Calculated properties

tetragonal CO$_2$ (P4$_2$/mnm, no. 136), at 1 gigapascals | DFT-LDA | volume 11 Å³ per atom [experiment: CO2 (Pa-3) at ambient pressure: volume 14.82 Å³/atom (150 K, diffraction)]
trigonal Zn$_4$HgMg$_3$Se$_8$ (P3m1, no. 156), -1% (0001) biaxial strain | DFT (PBEsol) | volume 24 Å³ per atom
orthorhombic PbSc (Pnma, no. 62) | DFT (PBEsol) | volume 25 Å³ per atom
cubic In$_2$Sc$_6$N (Fm-3m, no. 225), +1.5% (111) biaxial strain | DFT (PBEsol) | volume 20 Å³ per atom
rutile SnO2 (P42/mnm), -0.8% uniaxial strain along [110] | DFT (r2SCAN) | volume 12 Å³ per atom [experiment: unstrained SnO2 (P42/mnm): volume 11.97 Å³/atom (diffraction)]
orthorhombic GaZnBa$_2$ (Imm2, no. 44) | PET-OMat-S (machine-learned potential) | volume 33 Å³ per atom
cubic Ne (Im-3m, no. 229), +1% (001) biaxial strain | DFT-LDA | volume 14 Å³ per atom
hexagonal In$_2$Ca (P6$_3$/mmc, no. 194), +4.5% (11-20) biaxial strain | DFT (r2SCAN) | volume 29 Å³ per atom
rhombohedral Bi$_6$OsO$_{12}$ (R-3, no. 148) | DFT (r2SCAN) | volume 15 Å³ per atom
beta-Zr | PBEsol+SOC | volume 22 Å³ per atom [experiment: volume 23.72 Å³/atom (diffraction)]
monoclinic Co$_2$Y$_4$Mg$_3$ (P2/m, no. 10), -0.75% [100] uniaxial strain | DFT (r2SCAN) | volume 24 Å³ per atom
tetragonal Mn$_2$LaGeSi (I4mm, no. 107) | DFT (PBEsol) | volume 17 Å³ per atom
rhombohedral LaKS$_2$ (R-3m, no. 166) | PBEsol+D3 | volume 28 Å³ per atom [experiment: volume 28.79 Å³/atom (300 K, diffraction)]
tetragonal AuCu$_2$Y$_3$ (P4/mmm, no. 123) | HSEsol | volume 21 Å³ per atom
tetragonal NaK$_2$SbO$_4$ (I-4, no. 82) | hybrid DFT (HSE06) (remark: doubtful: it relaxed to a cell whose proportions differ from the given one's by over 8%) | volume 19 Å³ per atom
tetragonal Ga$_2$ZnRh$_4$Mg (P4/mmm, no. 123), P4/mmm atomic arrangement with 67% mixed pairs | DFT (PBEsol) | volume 13 Å³ per atom